LuMo2FeO8 (space group P1) | PBE+U | lattice constant a 5.142 Å | b-axis lattice constant 5.789 Å | c 9.842 Å
double perovskite Ba2CaOsO6, (111) in-plane biaxial strain of +2.25% | DFT (PBEsol) | lattice constant a 8.419 Å | calculated density 6.698 g/cm^3 | nearest-neighbor distance averaged over all atoms 2.159 Å | out-of-plane strain ε_⊥ for the (111) orientation -1.883 % [experimental value: unstrained Ba2CaOsO6 (Fm-3m): a = 8.359 Å (diffraction)]
corderoite (Hg3S2Cl2) (space group I213), at 4 GPa | DFT (PBE) | lattice constant a 8.819 Å | calculated density 7.136 g/cm^3 | nearest-neighbor distance averaged over all atoms 2.537 Å | shortest bond length from S to its first coordination sphere 2.429 Å | maximum distance from S to its first-shell neighbors 2.429 Å | volume change -11.98 % [experimental value: Hg3S2Cl2 (I213) at ambient pressure: a = 8.94 Å (Guinier powder X-ray diffraction); Hg3S2Cl2 (corderoite, I213) at ambient pressure: density 6.827 g/cm³ (from X-ray cell)]
TiSnS4 (space group Imma), uniaxial strain ∥ [100]: -1% | DFT (PBE) | lattice constant a 6.910 Å | b-axis lattice constant 7.437 Å | c 10.42 Å | calculated density 3.655 g/cm^3 | nearest-neighbor distance averaged over all atoms 2.479 Å | shortest bond length from Ti to its first coordination sphere 2.435 Å
CdSn3O4, sheet | DFT (PBEsol) | lattice constant a 4.204 Å | b-axis lattice constant 7.215 Å | nearest-neighbor distance averaged over all atoms 2.169 Å | vertical height h between the lowest and highest atoms 2.283 Å
InAlAsSb (space group R3m), under an applied pressure of 0.5 GPa | DFT (PBE) | lattice constant a 4.369 Å | c 21.30 Å | calculated density 4.789 g/cm^3 | nearest-neighbor distance averaged over all atoms 2.574 Å | shortest bond length from Al to its first coordination sphere 2.473 Å | maximum distance from Al to its first-shell neighbors 2.676 Å
YScSi2O7 (space group C2), (001) in-plane biaxial strain of +2% | DFT (PBE) | lattice constant a 6.885 Å | b-axis lattice constant 8.951 Å | c 4.648 Å | calculated density 3.586 g/cm^3 | nearest-neighbor distance averaged over all atoms 1.747 Å | shortest bond length from Si to its first coordination sphere 1.643 Å
rutile-type tungsten dioxide, (001) in-plane biaxial strain of +0.8% | DFT (PBEsol) | lattice constant a 5.004 Å | c 2.666 Å | calculated density 10.73 g/cm^3 | nearest-neighbor distance averaged over all atoms 1.982 Å | shortest bond length from O to its first coordination sphere 1.982 Å | maximum distance from O to its first-shell neighbors 2.050 Å [experimental value: unstrained WO2 (P21/c): density 10.8 g/cm³]